Simulation summary

Q: What does r2SCAN give for the francium potassium gold phosphide FrKAu4P2 [I-4m2]?
A: The cell length a is 6.086 Å and the c-axis lattice parameter is 14.17 Å.

Task: estimate the r²SCAN+D3(BJ) result for NbGeTe4 [Cmc21].
Answer: cell length a 3.834 Å, unit-cell edge length b 16.09 Å, c-axis lattice parameter 10.87 Å, mass density 6.696 g/cc, average nearest-neighbor distance 2.753 Å and avg. interlayer spacing 8.043 Å

Q: What does r2SCAN give for the magnesium zirconium nitride MgZr6N [P-1]?
A: The cell length a is 5.280 Å, the unit-cell edge length b is 5.853 Å and the c-axis lattice parameter is 5.938 Å.

Task: estimate the r2SCAN result for Ga2STe2 [Cm].
Answer: cell length a 7.183 Å, unit-cell edge length b 12.02 Å, c-axis lattice parameter 4.133 Å, mass density 4.858 g/cc, average nearest-neighbor distance 2.395 Å and average nearest-neighbor distance around S (CN = 2) 2.229 Å

Task: estimate the PBEsol result for nickel-site lead (Pb_Ni) in nickel oxide NiO [R-3m] (sublattice concentration 1/14).
Answer: cell length a 2.980 Å, c-axis lattice parameter 7.229 Å, average nearest-neighbor distance at the 6-coordinate dopant site 2.389 Å and relative change in mean atomic volume 6.013 %

Task: estimate the r2SCAN result for copper-site silver (Ag_Cu) in Ca-Rh-Cu compound CaRhCu4 [F-43m] (sublattice concentration 1/16).
Answer: cell length a 7.015 Å, average nearest-neighbor distance at the 6-coordinate dopant site 2.568 Å and relative change in mean atomic volume 2.192 %

Task: estimate the r2SCAN result for Te substituting for Se (3-fold site) in Mo4GaSe8 [I-4m2] (1 in 16) (remark: doubtful: the cells may differ in a second way, such as a distortion that only some of them made, so their differences needn't come from the stated change).
Answer: cell length a 7.278 Å, c-axis lattice parameter 10.29 Å and relative change in mean atomic volume 1.362 %

Q: What does PBEsol give for ErNiC2 [Amm2]?
A: The cell length a is 3.510 Å, the unit-cell edge length b is 4.478 Å and the c-axis lattice parameter is 5.943 Å.
Measurements on it find a = 3.516, b = 4.492, c = 6.014 Å (polycrystal, 295 K, powder XRD, on the paper's own axes).

Task: estimate the r2SCAN result for Sc3Fe8Ga [Cm].
Answer: cell length a 8.564 Å, unit-cell edge length b 4.943 Å and c-axis lattice parameter 8.549 Å

Task: estimate the r2SCAN result for the W-Fe-Al compound WFe2Al [P4/mmm].
Answer: cell length a 2.860 Å, c-axis lattice parameter 5.958 Å, mass density 10.99 g/cc, average nearest-neighbor distance 2.496 Å and minimum interatomic distance 2.480 Å

Task: estimate the PBEsol result for the Pd-Ni compound Pd2Ni [I4/mmm].
Answer: cell length a 2.707 Å, c-axis lattice parameter 10.88 Å, mass density 11.31 g/cc, average nearest-neighbor distance 2.570 Å and minimum interatomic distance 2.570 Å

Task: estimate the r²SCAN+rVV10 result for zirconium-site bismuth (Bi_Zr) in zirconium tungsten molybdenum sulfide ZrWMo2S8 [P3m1] (sublattice concentration 1/4).
Answer: cell length a 3.265 Å, c-axis lattice parameter 24.90 Å, average nearest-neighbor distance at the 6-coordinate dopant site 2.682 Å and relative change in mean atomic volume 0.408 %